Computed values

Hg2ZnSe2Te (space group I-4m2) | HSE06 hybrid DFT | computed smallest direct gap: 0.313 eV | direction-averaged hole mass mh (harmonic mean): 0.078 mₑ
1T-HfSe2 (space group P-3m1), +1% uniaxial strain along [0001] | HSE06+D3(BJ) | computed smallest direct gap: 2.242 eV; vs lab value: unstrained HfSe2 (1T, P-3m1): smallest direct gap = 2.02 eV (reflectivity)
LaAg3AuIn (space group R3m) | DFT (PBEsol) | Debye temperature from elastic constants: 230.1 K
intermetallic LaYCo (space group Immm) | HSE06 hybrid DFT | minimum optical phonon frequency ω_min at the Γ point (imaginary modes negative): 53.41 1/cm